| compound | space group | system | functional | result | observed |
|---|---|---|---|---|---|
| K₂PtF₄ | #69 | - | PET-OMat-S (machine-learned potential) | Voigt–Reuss–Hill shear modulus 7.68 GPa; Young's modulus (Voigt–Reuss–Hill average) 21.61 GPa; highest Γ-point phonon frequency of the simulation cell 439.7 1/cm; Poisson's ratio (Hill) 0.407; polycrystalline longitudinal sound velocity 3.336 km/s; transverse elastic wave velocity in the polycrystal 1.320 km/s | - |
| AlSb (aluminium antimonide) | #216 | ε_biax = +3% in the (111) plane | RPBE | cell volume per atom 32 Å³ per atom | unstrained AlSb (F-43m): volume 28.86 Å³/atom (diffraction) |
| ordered CdGa₀.₅In₁.₅O₄ | #166 | cell parameters taken from Zn₂GaIn₃O₈ | DFT-r2SCAN | nearest-neighbor distance averaged over all atoms 2.044 Å; average nearest-neighbor distance at the 4-coordinate Cd site 2.117 Å | - |
| CaMgNb2P4 | P4/mmm | - | DFT-PBE | cell volume per atom 18 Å³ per atom | - |
| SnSi5C6 | P3m1 | - | HSE06@PBE | theoretical lowest direct band-gap energy E_dir 3.421 eV | - |
| ilmenite-type MnNiO₃ | - | - | DFT-PBEsol | lattice parameter a 4.854 Å; c-axis lattice parameter 13.38 Å; mass per unit volume 5.901 g/cm3; nearest-neighbor distance averaged over all atoms 1.882 Å; shortest Mn nearest-neighbour distance 1.866 Å; longest Mn bond length in the first coordination shell 1.944 Å | a = 4.905 Å (ilmenite, 298 K) |
| AgPdAl2 | Fm-3m | - | DFT-PBE | c44 67.08 GPa; Poisson's ratio (Hill) 0.372 | - |
| Cu₂CdPbO₄ | #99 | - | rev-vdW-DF2 | cell volume per atom 15 Å³ per atom | - |